Computed values

Calculations on trigonal Ti2Si3C5 [P3m1] (under uniaxial strain of +1.6% in the [1-100] direction) with DFT-LDA yield an electron effective mass of 0.84 mₑ.
With DFT (PBE), we obtain for a free-standing 2D crystal of Zr2HfSnTe8 (+1.6% equibiaxial in-plane strain) an average distance from each atom to its closest neighbor of 2.915 Å, a z_max − z_min of the atomic positions of 3.518 Å, a shortest bond length from Sn to its first coordination sphere of 3.052 Å and a longest Sn bond length in the first coordination shell of 3.069 Å.
With WC, we obtain for trigonal GaAl3N4 [P3m1] (+1.6% axial strain along [0001] at fixed cross-section) a calculated minimum direct energy gap of 3.054 eV. In the lab, GaAl3N4 (alloy, P63mc) shows a band gap of 5.2 eV (film, doped, 295 K, photoluminescence).
Calculations on monoclinic SnSi2O6 [C2] ((001) in-plane biaxial strain of -0.8%) with DFT (PBEsol) yield a mean atomic volume of 14.0 Å^3/atom.
With DFT-LDA, we obtain for rhombohedral MgSiN2 [R3m] a mean atomic volume of 10.5 Å^3/atom.
Calculations on Se [Pm-3m] (started as Pm-3m) with DFT-LDA yield an incompressibility of 87 GPa. In experiments on Se (hexagonal, P3121), the bulk modulus is 9.1 GPa (298 K).
Calculations on trigonal NbMoN2 [P-3m1] (+2% equibiaxial strain in (0001), other strain components zero) with DFT (PBE) yield a density of states N(E) averaged over approximately EF ± 0.2 eV of 0.422 states/eV per atom and a mean magnitude of the group velocity on the Fermi surface of 5.586 10⁵ m/s.
Calculations on 2H-WSe2 (under uniaxial strain of -2.4% in the [0001] direction) with GFN1-xTB (tight binding) yield a calculated E_gap of 1.06 eV. When unstrained WSe2 (2H, P63/mmc) is measured, the band gap is 1.3 eV (time-resolved ARPES).
With DFT (PBE), we obtain for calcite-type GaBO3 [R-3c] ((0001) in-plane biaxial strain of -3%) a strain component in the direction normal to (0001) of 2.373 %.
With DFT-LDA, we obtain for tetragonal GeBi2Se2Te2 [I-4m2] a ΔHf of -0.08 eV atom⁻¹.
Calculations on orthorhombic RuPd2Ni3Si3 [Amm2] with DFT (PBEsol) yield an a of 3.616 Å, a length of lattice vector b of 10.01 Å, a cell parameter along the c axis of 6.076 Å, a ρ of 8.670 g/cm^3, an average distance from each atom to its closest neighbor of 2.324 Å and a shortest bond length from Si to its first coordination sphere of 2.260 Å.
Calculations on cubic CaNbO3 with DFT (PBEsol) yield a ΔHf of -2.86 eV atom⁻¹.
Calculations on PbZrO2Se [P4/mmm] (at 5 GPa) with HSE03 yield a calculated minimum direct energy gap of 1.330 eV.
With DFT (PBE), we obtain for 2H-CuAlO2 a ΔE relative to R3m of -428.4 meV/atom.
Calculations on Al3P2As [Imm2] with PET-OMat-S (machine-learned potential) yield a mean atomic volume of 21.7 Å^3/atom.
Calculations on orthorhombic Fe4O3F5 [Amm2] with r2SCAN meta-GGA yield a largest local spin magnetic moment μ_spin of 4.051 μ_B.